Computed values

Ba₃In₂O₅Se (space group P4/mmm); PBEsol; bulk modulus 80 GPa
tungsten selenide (WSe₂) (space group P2₁/m); rev-vdW-DF2 (remark: doubtful); density of states within about 0.2 eV of the Fermi level 0.188 states/eV per atom
36H-SiC, +1.5% axial strain in the [0001] direction; HSE06; volume 10.4 Å³/atom; vs experiment: unstrained SiC (P3m1): volume = 10.33 Å³/atom (diffraction)
tin phosphide (Sn₄P₅) (space group C2/m); PBEsol (remark: doubtful); energy of formation 0.11 eV/atom
SeO₂ (space group Pmc2₁), biaxially strained by -1% in the (010) plane; GAM; hole mass (harmonic mean over directions) 1.886 m_e; median energy of the optical transitions 6.953 eV
B20 CrGe (space group P213); N12; density of states within about 0.2 eV of the Fermi level 1.067 states/eV per atom; spin polarisation near the Fermi level 25.37 %; largest spin moment on one atom 0.700 μB
intermetallic MnPt₅ (space group Cmmm); PBEsol; net moment 0.75 μB/atom
Tl₂GeBr₃Cl₂I (space group Cm); DD-r²SCANH; calculated band gap 1.78 eV
Cu₂CdSiSe₂Te₂ (space group C2); r2SCAN; onset of strong absorption (10 per μm) 1.835 eV; reflectance at 589 nm 32.57 %; refractive index at 589 nm 3.448; extinction coefficient at 589 nm 0.817; refractive index at 193 nm 1.898; extinction coefficient at 193 nm 2.066
intermetallic CoPtPdCu (space group P4mm), moments aligned in the same direction; PBEsol; lattice constant a 2.699 Å; lattice constant c 7.130 Å; density 13.56 g/cm³; mean distance to the nearest neighbour 2.597 Å
Ta2Co (space group I4/mcm), +0.8% uniaxial strain along [001]; r2SCAN; calculated band gap 0.00 eV; vs experiment: unstrained Ta2Co (C16, I4/mcm): band gap = 0 eV (a metal, no gap)
silver phosphide (Ag₃P₁₁) (space group Cm), biaxially strained by -3% in the (001) plane; mTASK; mean electron mass 0.48 m_e
Ba₂Ca₂AsBiS (space group I4mm); PBEsol; calculated smallest direct gap 0.388 eV
Y₃RhAgPdGa₃ (space group P6̄), +1.5% axial strain in the [112̄0] direction; r²SCAN+D3(BJ); density of states within about 0.2 eV of the Fermi level 0.726 states/eV per atom; energy relative to the unstrained cell 0.953 meV/atom; uniaxial stress, positive in tension 1.003 GPa
PbSrAsBr (space group R3m); r²SCAN+rVV10; median energy of the optical transitions 4.244 eV
HgSnSTe (space group I-4m2); r2SCAN; density of states within about 0.2 eV of the Fermi level 0.271 states/eV per atom